## monoclinic SrCuScSe3 in P21/m, monoclinic
HSEsol results
theoretical band gap: 1.23 eV

## monoclinic monosilane (SiH4) in P21/c, monoclinic
r2SCAN+D3 results
lattice energy: 20.3 kJ/mol

## tetragonal YUO4 in I41/amd, tetragonal
DFT-r2SCAN results
density: 8.56 g/cm³
energy above competing phases: 25 meV/atom
cohesive energy: 7.25 eV/atom

## hexagonal HfCoSn in P-62m, hexagonal, NSP calculation
DFT-r2SCAN results
volume: 17.0 Å³ per atom

## monoclinic NaAgO2 in C2/c, monoclinic
DFT-r2SCAN results
formation energy: -0.73 eV per atom

## rhombohedral CrTiCl6 in R3, rhombohedral
r2SCAN+U results
largest atomic moment: 2.75 μB
magnetisation: 0.00 T
lead of parallel spins over the best other order: -2 meV per magnetic atom

## RbNiMoF6 in F-43m
DFT-r2SCAN results
magnetic moment: 0.56 μB per atom

## BaTa2Se4 in Cmm2
DFT-HSE06 results
theoretical band gap: 0.89 eV

## SbBO3 in C2
DFT-PBE results
magnetic moment: 0.00 μB per atom

## trigonal LiH6AsO6 in P3, trigonal
DFT-PBEsol results
volume: 7.1 Å³ per atom

## orthorhombic RbCo2TeO6 in Ama2, orthorhombic
r2SCAN+rVV10 results
volume: 15.2 Å³ per atom

## triclinic rubidium aluminium tungstate (RbAlW2O8) in P-1, triclinic
DFT-r2SCAN results
magnetic moment: 0.00 μB per atom

## orthorhombic TlMnO4 in Pnma, orthorhombic
r2SCAN+U results
formation energy: -1.02 eV per atom

## tetragonal BaTcPF in P4/nmm, tetragonal
DFT-r2SCAN results
density: 5.88 g/cm³
energy above competing phases: 52 meV/atom
cohesive energy: 5.24 eV/atom
states at Fermi level: 0.55 per eV per atom

## orthorhombic BaY2NiO5 in Immm, orthorhombic
r2SCAN+U+rVV10 results
magnetic moment: 0.00 μB per atom

## tetragonal Au2BrCl in I41md, tetragonal
r2SCAN+D4 results
density: 7.97 g/cm³
energy above competing phases: 9 meV/atom

## Na3Ni4(BO3)4 in R3
r2SCAN+U results
formation energy: -1.92 eV per atom

## orthorhombic Tl2AuNbO4 in Amm2, orthorhombic
DD-r2SCANH with spin-orbit coupling results
excess of the least direct gap over the band gap by DD-r2SCANH: 0.01 eV

## cubic Na2CdPb in F-43m, cubic
DFT-r2SCAN results
volume: 25.0 Å³ per atom
measured: volume = 25.22 Å³/atom (diffraction)

## double perovskite NaLa2TaO6
DFT-PBE results
density: 6.72 g/cm³
energy above competing phases: -20 meV/atom
cohesive energy: 6.71 eV/atom

## hexagonal GdSiB in P-6m2, hexagonal
DFT-PBE results
density: 7.03 g/cm³
energy above competing phases: 31 meV/atom
cohesive energy: 5.48 eV/atom
states at Fermi level: 0.27 per eV per atom

## CsCuF3 in P4/mbm
r2SCAN+rVV10 results
theoretical band gap: 1.83 eV

## cubic NiPd2O4 in Fd-3m, cubic
DFT-r2SCAN results
formation energy: -0.54 eV per atom

## hexagonal PrAcI6 in P-6, hexagonal
DFT-r2SCAN results
remark: 4f moments left out
magnetic moment: 0.00 μB per atom